DFT (PBEsol) run on Ge2TeSe (R3m), -2% biaxial strain in the (0001) plane finished: volume per atom = 24 Å3/atom
DFT (PBEsol) run on rock-salt GeSe (Fm-3m) finished: volume per atom = 21 Å3/atom [expt.: GeSe (Pnma): volume 22.57 Å³/atom (diffraction)]
DFT (PBEsol) run on tetragonal O6 Sr2 Ta1 Zr1 (P4/mmm) finished: volume per atom = 14 Å3/atom
DFT (PBE) run on rhombohedral ordered In0.75Ga0.25As (R3m) finished: volume per atom = 28 Å3/atom
DFT (PBE) run on ScTaO4 (Pnc2), +1.6% uniaxial strain along [001] finished: volume per atom = 12 Å3/atom
DFT (PBEsol) run on ilmenite-type MgSiO3 finished: volume per atom = 9 Å3/atom [expt.: volume 8.75 Å³/atom (diffraction)]
DFT (PBEsol) run on tetragonal O6 Pb1 Ru1 Sr2 (P4/mmm) finished: volume per atom = 14 Å3/atom
DFT (PBEsol) run on monoclinic Co1 Ni2 Pt3 (C2/m), -1.5% equibiaxial strain in (001) finished: volume per atom = 13 Å3/atom
PET-OMat-S (machine-learned potential) run on trigonal Al1 In4 N6 Sc1 (P3m1), under 10 GPa pressure finished: volume per atom = 14 Å3/atom
DFT (PBEsol) run on tetragonal ordered Hf0.75Zr0.25O2 (P-4m2) finished: volume per atom = 11 Å3/atom
PBE+D3 run on tetragonal ordered Sn0.5Ge0.25Si0.25 (P-4m2), -1% equibiaxial strain in (001) finished: volume per atom = 28 Å3/atom
DFT (PBEsol) run on hexagonal S2 Sn1 Ta1 (P63/mmc), +2% equibiaxial strain in (0001) finished: volume per atom = 21 Å3/atom [expt.: unstrained S2 Sn1 Ta1 (P63/mmc): volume 20.49 Å³/atom (diffraction)]
SevenNet-l3i5 (machine-learned potential) run on rhombohedral perovskite LaGaO3 finished: volume per atom = 12 Å3/atom [expt.: volume 11.91 Å³/atom (diffraction)]
rSCAN run on hcp Au (P63/mmc) finished: volume per atom = 18 Å3/atom [expt.: volume 17.77 Å³/atom (diffraction)]
DFT (PBEsol) run on trigonal Al1 As1 In2 N2 (P3m1) finished: volume per atom = 17 Å3/atom
DFT (PBE) run on Hf3Zr4Pb (Pmm2) finished: volume per atom = 23 Å3/atom
PET-OMAD-S (machine-learned potential) run on Sn2GeTe3 (P-3m1), +2.4% uniaxial strain along [1-100] finished: volume per atom = 29 Å3/atom
DFT-LDA run on trigonal Hf3 O8 Sn1 (P3m1) finished: volume per atom = 29 Å3/atom
SevenNet-l3i5 (machine-learned potential) run on rhombohedral K2 Nb1 O6 Ta1 (R3m) finished: volume per atom = 13 Å3/atom
SevenNet-0 (machine-learned potential) run on monoclinic Cr1 Hf3 N7 Nb3 (Cm), -1.5% equibiaxial strain in (010) finished: volume per atom = 11 Å3/atom
DFT (r2SCAN) run on tetragonal Ba2 Hf4 O12 Pb1 Sr1 (I4/mmm), [100] axis strained uniaxially by -2.4% finished: volume per atom = 14 Å3/atom
GFN1-xTB (tight binding) run on SnMo3S8 (Imm2) (remark: doubtful: it relaxed to a cell whose proportions differ from the given one's by over 8%) finished: volume per atom = 18 Å3/atom
PET-OMat-S (machine-learned potential) run on trigonal Ag1 Br1 Cl1 Na1 (P3m1) finished: volume per atom = 31 Å3/atom
DFT (PBEsol) run on orthorhombic ordered PbTe0.5S0.5 (Fmmm), under 4 GPa pressure finished: volume per atom = 25 Å3/atom